Computed values

crystal; symmetry; system; lab value; method; result
FePtNi4; C2/m; -; -; DFT-PBEsol; "lattice constant a 7.954 Å; lattice constant b 3.561 Å; lattice constant c 5.086 Å; density 11.81 g/cm³; mean distance to the nearest neighbour 2.479 Å; β of the conventional cell 108.6 °"
Sc3AlN4; P2/m; -; -; DFT-r2SCAN; "lattice constant a 5.417 Å; lattice constant b 3.117 Å; lattice constant c 10.33 Å; density 4.209 g/cm³; mean distance to the nearest neighbour 2.166 Å; β of the conventional cell 99.86 °"
monoclinic FeCo4Ni8; No. 12; -; -; DFT-PBEsol; "lattice constant a 7.790 Å; lattice constant b 3.457 Å; lattice constant c 10.12 Å; density 9.303 g/cm³; mean distance to the nearest neighbour 2.436 Å; β of the conventional cell 94.75 °"
triclinic SrCr2V2O8; No. 1; -; -; PBE+U; "lattice constant a 5.099 Å; lattice constant b 5.133 Å; lattice constant c 7.968 Å"
orthorhombic Ti2MoCoIr2Si3; No. 38; -; -; DFT-PBEsol; "lattice constant a 3.725 Å; lattice constant b 10.63 Å; lattice constant c 6.192 Å; density 9.744 g/cm³; mean distance to the nearest neighbour 2.418 Å"
monoclinic FeAuSb4; No. 10; biaxially strained by +3% in the (001) plane; -; DFT-r2SCAN; "lattice constant a 5.540 Å; lattice constant b 4.033 Å; lattice constant c 6.441 Å; density 8.538 g/cm³; mean distance to the nearest neighbour 2.565 Å; shortest distance from Fe to its first shell of neighbours 2.452 Å"
orthorhombic Co3Ge; No. 63; without spin polarization; -; DFT-PBEsol; "lattice constant a 6.247 Å; lattice constant b 7.501 Å; lattice constant c 3.685 Å; density 9.594 g/cm³; mean distance to the nearest neighbour 2.356 Å"
Sc2TaC2; C2/c; -2% biaxial strain in the (001) plane; -; DFT-r2SCAN; "lattice constant a 5.474 Å; lattice constant b 9.578 Å; lattice constant c 5.633 Å; density 6.947 g/cm³; mean distance to the nearest neighbour 2.166 Å; shortest distance from C to its first shell of neighbours 2.077 Å"
monoclinic Mg2Ge2P3As; No. 5; -; -; DFT-r2SCAN; "lattice constant a 12.17 Å; lattice constant b 5.794 Å; lattice constant c 5.833 Å; density 3.312 g/cm³; mean distance to the nearest neighbour 2.396 Å"
PbCdSn2TeSe3; Pmmm; -; -; DFT-r2SCAN; "lattice constant a 4.305 Å; lattice constant b 6.045 Å; lattice constant c 8.589 Å; density 6.846 g/cm³; mean distance to the nearest neighbour 2.982 Å"
monoclinic C14H8N2; No. 4; 1.5 GPa; C14H8N2 (P21): a = 3.78, b = 11.368, c = 12.089 Å (single crystal, 173 K, single-crystal diffraction, on the paper's own axes); r²SCAN+D3(BJ); "lattice constant a 3.579 Å; mean distance to the nearest neighbour 1.145 Å; shortest distance from H to its first shell of neighbours 1.076 Å; longest distance from H to its first shell of neighbours 1.081 Å"
tetragonal Co4NiAl3; No. 99; -; -; DFT-PBEsol; "lattice constant a 2.911 Å; lattice constant c 10.93 Å; density 6.730 g/cm³; mean distance to the nearest neighbour 2.391 Å; shortest distance from Ni to its first shell of neighbours 2.364 Å; longest distance from Ni to its first shell of neighbours 2.542 Å"
monoclinic PS3F; No. 7; biaxially strained by +3.6% in the (100) plane; -; HSE06+D3; "lattice constant a 5.964 Å; lattice constant b 6.754 Å; lattice constant c 7.354 Å; density 1.927 g/cm³; mean distance to the nearest neighbour 1.816 Å; shortest distance from S to its first shell of neighbours 1.888 Å"
rhombohedral CaAuAl4Ge2; No. 166; -; -; DFT-r2SCAN; "lattice constant a 4.180 Å; lattice constant c 32.10 Å; density 5.027 g/cm³; mean distance to the nearest neighbour 2.628 Å"
Ca4CdSn2; R-3m; at 6 GPa; -; DFT-r2SCAN; "lattice constant a 5.154 Å; lattice constant c 25.12 Å; density 4.397 g/cm³; mean distance to the nearest neighbour 3.116 Å; shortest distance from Sn to its first shell of neighbours 3.092 Å; longest distance from Sn to its first shell of neighbours 3.212 Å"
tetragonal V6WMo; No. 123; -; -; DFT-r2SCAN; "lattice constant a 4.281 Å; lattice constant c 6.061 Å; density 8.752 g/cm³; mean distance to the nearest neighbour 2.621 Å"
orthorhombic Zn7S3Se4; No. 44; biaxially strained by +0.5% in the (001) plane; -; DFT-r2SCAN; "lattice constant a 3.942 Å; lattice constant b 27.64 Å; lattice constant c 5.500 Å; density 4.820 g/cm³; mean distance to the nearest neighbour 2.382 Å; shortest distance from Se to its first shell of neighbours 2.431 Å"
monoclinic Sn2PtSe6; No. 12; biaxially strained by -1% in the (001) plane; -; r²SCAN+rVV10; "lattice constant a 13.59 Å; lattice constant b 3.761 Å; lattice constant c 8.888 Å; density 6.818 g/cm³; mean distance to the nearest neighbour 2.598 Å; shortest distance from Sn to its first shell of neighbours 2.689 Å"
trigonal Al4P2AsSb; No. 156; -; -; DFT-r2SCAN; "lattice constant a 4.016 Å; lattice constant c 13.26 Å; density 3.285 g/cm³; mean distance to the nearest neighbour 2.430 Å"
triclinic C12H4I4O2S4; No. 2; 4.5 GPa; C12H4I4O2S4 (P-1): a = 7.1, b = 7.729, c = 9.751 Å (single crystal, 300 K, synchrotron single-crystal X-ray diffraction, on the paper's own axes); r²SCAN+D3(BJ); "lattice constant a 6.512 Å; lattice constant b 6.909 Å; lattice constant c 9.352 Å; density 3.693 g/cm³; mean distance to the nearest neighbour 1.421 Å; shortest distance from S to its first shell of neighbours 1.709 Å"
orthorhombic Si2S3Se; No. 42; 12 GPa; -; r²SCAN+D3(BJ); "lattice constant a 5.798 Å; lattice constant b 9.191 Å; lattice constant c 6.935 Å; density 4.157 g/cm³; mean distance to the nearest neighbour 2.288 Å; mean distance from the Si site to its 10 nearest neighbours 2.646 Å"
tetragonal Sn3SeTe2; No. 139; 4 GPa; -; DFT-r2SCAN; "lattice constant a 4.324 Å; lattice constant c 18.30 Å; density 6.700 g/cm³; mean distance to the nearest neighbour 2.995 Å; shortest distance from Sn to its first shell of neighbours 2.930 Å; longest distance from Sn to its first shell of neighbours 3.131 Å"
monoclinic Pd2AlSn; No. 14; ε_[001] = -2.4%, uniaxial; -; DFT-r2SCAN; "lattice constant a 7.103 Å; lattice constant b 6.677 Å; lattice constant c 5.828 Å; density 8.616 g/cm³; mean distance to the nearest neighbour 2.551 Å; shortest distance from Al to its first shell of neighbours 2.505 Å"
tetragonal Ta2Ir5RuSi4; No. 139; -; -; DFT-r2SCAN; "lattice constant a 4.045 Å; lattice constant c 20.19 Å; density 15.44 g/cm³; mean distance to the nearest neighbour 2.544 Å"